DFT results

| crystal | space group | case | theory | remark | result | expt. |
|---|---|---|---|---|---|---|
| In$_{3}$Ta$_{2}$HfTi$_{6}$ | Cmmm, #65 | - | r²SCAN | - | electronic density of states near the Fermi level (within about 0.4 eV) 1.054 states/eV per atom | - |
| Sn3AsO4F3 | R3 | - | r²SCAN | - | ε$_{s}$ 16.5 | - |
| cadmoselite (cadmium selenide) | - | +0.8% biaxial strain in the (11-20) plane | PBEsol | without LO-TO splitting | highest optical phonon frequency at Γ 182 cm-1 | - |
| Pt$_{3}$S$_{8}$ | R$\bar{3}$, #148 | - | HISS | - | electronic density of states near the Fermi level (within about 0.4 eV) 0.274 states/eV per atom | - |
| Si2GeSn | P3m1 | - | PBEsol | - | formation energy per atom 0.11 eV atom⁻¹ | - |
| ZnCAs$_{2}$ | R$\bar{3}$m, #166 | - | PBEsol | - | computed bandgap energy 0.00 eV | - |
| HgMn$_{2}$Y | R3m, #160 | - | PBEsol | doubtful | V/N 19.1 Å^3/atom | - |
| cubic cerium(IV) oxide | - | +1.6% uniaxial strain along [110] | PBEsol | - | V/N 13.2 Å^3/atom | unstrained CeO2 (Fm-3m): volume = 13.20 Å³/atom (diffraction) |
| HfTi2Os3Al6 | Imm2 | - | HSE06 | - | computed bandgap energy 0.58 eV | - |
| Ir$_{2}$NiCr$_{3}$Zr$_{6}$ | Cmmm, #65 | - | TM | - | net spin moment 0.27 μ_B/atom | - |
| calcium magnesium nitride | P$\bar{3}$m1, #164 | - | PBEsol | - | V/N 13.0 Å^3/atom | - |
| RbIF6 | R-3m | - | r²SCAN | - | directionally averaged hole effective mass (harmonic mean) 3.639 m₀ | - |